Simulation summary

formula & symmetry & method & volume [Å³/atom] & lab value \\
\hline
SrZnO2 & Pnma & r2SCAN meta-GGA & 13.8 & volume = 13.90 Å³/atom (diffraction) \\
tetragonal Ca$_2$CdO$_{12}$Ti$_2$ZnZr$_2$ & P4$_2$ & r2SCAN meta-GGA & 11.6 & - \\
tetragonal CaSc$_6$Bi$_3$ intermetallic & P4mm & r2SCAN meta-GGA & 26.9 & - \\
γ-titanium aluminide & P4/mmm & r2SCAN meta-GGA & 16.1 & - \\
tetragonal sodium manganese arsenide NaMnAs & P4/nmm & r2SCAN meta-GGA & 20.4 & volume = 20.87 Å³/atom (diffraction) \\
Rb2K2Ge8Si & I4mm & r2SCANh & 31.9 & - \\
orthorhombic HfTaNi$_2$Al$_2$ intermetallic & Cmc2$_1$ & r2SCAN meta-GGA & 14.5 & - \\
tetragonal beryllium zinc phosphide BeZn$_2$P$_2$ & I4$_1$/amd & r2SCAN meta-GGA & 16.5 & - \\
Ni8Ga4N & P4/mmm & r2SCAN meta-GGA & 11.1 & - \\
orthorhombic manganese iron boride Mn$_2$FeB$_2$ & Cmmm & r2SCAN meta-GGA & 8.9 & - \\
orthorhombic B$_2$C$_4$Y & Cmcm & DFT (PBEsol) & 10.9 & - \\
hexagonal hafnium indium boride Hf$_2$InB & P6$_3$/mmc & r2SCAN meta-GGA & 19.0 & - \\
monoclinic thallium strontium yttrium oxide Tl$_3$Sr$_2$YO$_8$ & P2$_1$/m & r2SCAN meta-GGA & 14.6 & - \\
Ni4RhBe4Si & P4/m & r2SCAN meta-GGA & 9.6 & - \\
hexagonal PrPt$_4$Ga intermetallic & P$\bar{6}$m2 & r2SCAN meta-GGA & 18.5 & - \\
Nd3Pt2Al7 & R-3m & r2SCAN meta-GGA & 19.8 & - \\
hexagonal hafnium zirconium oxide HfZr$_2$O$_3$ & P$\bar{6}$2c & r2SCAN meta-GGA & 12.7 & - \\
Ca2BeN2 & I4/mmm & r2SCAN meta-GGA & 14.4 & - \\
Pt3InSn & R-3m & r2SCAN meta-GGA & 19.3 & - \\
tetragonal YGa$_2$ intermetallic & I4$_1$/amd & r2SCAN meta-GGA & 20.9 & YGa2 (P6/mmm): volume = 21.05 Å³/atom (diffraction) \\
hexagonal hafnium molybdenum carbide HfMoC$_2$ & P6$_3$/mmc & r2SCAN meta-GGA & 11.2 & - \\
tetragonal Zr$_2$TaNb$_2$Al$_{15}$ intermetallic & I4/mmm & r2SCAN meta-GGA & 16.4 & - \\
hexagonal Hf$_5$Pb$_3$ intermetallic & P6$_3$/mcm & r2SCAN meta-GGA & 22.7 & - \\
orthorhombic tantalum chromium germanide Ta$_2$Cr$_3$Ge & Cmcm & r2SCAN meta-GGA & 13.9 & - \\
hexagonal ScZrTiOs$_3$ intermetallic & P6$_3$mc & r2SCAN meta-GGA & 16.9 & - \\
rock-salt ZnS & Fm-3m & r2SCAN meta-GGA & 16.2 & ZnS (10-layer polytype, P63mc): volume = 19.76 Å³/atom (diffraction) \\
hexagonal titanium indium boride Ti$_3$InB$_4$ & P$\bar{6}$m2 & r2SCAN meta-GGA & 11.2 & - \\
hexagonal hafnium platinum antimonide Hf$_6$PtSb$_2$ & P$\bar{6}$2m & r2SCAN meta-GGA & 21.2 & - \\
cubic barium lead titanium oxide Ba$_2$PbTiO$_6$ & Fm$\bar{3}$m & r2SCAN meta-GGA & 14.1 & - \\
tetragonal CuNa$_3$O$_{12}$Sb$_2$Ta$_2$ & P4$_2$/n & r2SCAN meta-GGA & 11.3 & - \\
NaCl-type scandium antimonide & - & r2SCAN meta-GGA & 25.4 & volume = 25.05 Å³/atom (diffraction) \\
rhombohedral yttrium zirconium nitride YZr$_4$N$_2$ & R$\bar{3}$m & r2SCAN meta-GGA & 17.9 & - \\